Simulation summary

Na2Li2SrP2 [R-3m] by WC => calculated smallest direct gap 1.161 eV
α-N [Pa-3], uniaxially strained by -2.4% along [110] by DD-RSH-CAM => calculated band gap 14.9 eV; vs experimental value: N2 (Pa-3): optical gap 8.5 eV (film, 6 K, VUV absorption)
Sn4C2TeSe [P-6m2], at a pressure of 9 GPa by DFT (LDA) => calculated band gap 0.0 eV
Pd3Sb2Sn3 [R-3m] by DFT-PBEsol => density of states within about 0.2 eV of the Fermi level 0.493 states/eV per atom
AgAuS [C2/c] by PBEsol+D3(BJ) => calculated band gap 0.2 eV
SnSi2O6 [C222] by DFT-r2SCAN => electron effective mass 0.62 electron masses
In3Sb2Te [P63/mmc] by PET-MAD-S 1.6 (machine-learned potential) => bulk modulus 49 GPa
UFe3B2 [P6/mmm], under biaxial strain of +1.5% in the (0001) plane by DFT-r2SCAN => density of states within about 0.2 eV of the Fermi level 0.491 states/eV per atom, energy relative to the unstrained cell 8.401 meV/atom, mean in-plane stress, positive in tension 8.238 GPa
NbRh4Al [F-43m] by DFT-HSE06 => density of states within about 0.2 eV of the Fermi level 0.558 states/eV per atom, shear modulus (Hill average) 76.77 GPa, Young's modulus (Hill average) 208.0 GPa, elastic constant C11 331.1 GPa, elastic constant C12 192.6 GPa, elastic constant C44 82.24 GPa
Cs2PdMgBr6 [I4/mmm] by DFT-HSE06 => calculated band gap 2.1 eV
Be3ZnSTe3 [R3m] by PET-OMat-S (machine-learned potential) => bulk modulus 57 GPa
Ti2CrCoPt2Al2 [Pmmm] by DFT-r2SCAN (remark: doubtful) => density of states within about 0.4 eV of the Fermi level 0.346 states/eV per atom, spin polarisation near the Fermi level 76.84 %, largest spin moment on one atom 1.506 μB
Ir4AgCu [Amm2], uniaxially strained by +1.2% along [010] by HISS+SOC => density of states within about 0.2 eV of the Fermi level 0.579 states/eV per atom
NbPt2S3Se3 [Cm] by DFT (LDA) => calculated band gap 0.0 eV
sudburyite (PdSb) [P63/mmc] by DFT-HSE06 => density of states within about 0.2 eV of the Fermi level 0.340 states/eV per atom, mean Fermi velocity 10.57 10⁵ m/s
Cd4Hf3SnO12 [P-1], uniaxially strained by +3% along [001] by DFT-PBEsol => onset of strong absorption (10 per μm) 3.529 eV, reflectance at 589 nm 17.20 %, refractive index at 589 nm 2.417, extinction coefficient at 589 nm 0.004, refractive index at 193 nm 2.301, extinction coefficient at 193 nm 1.452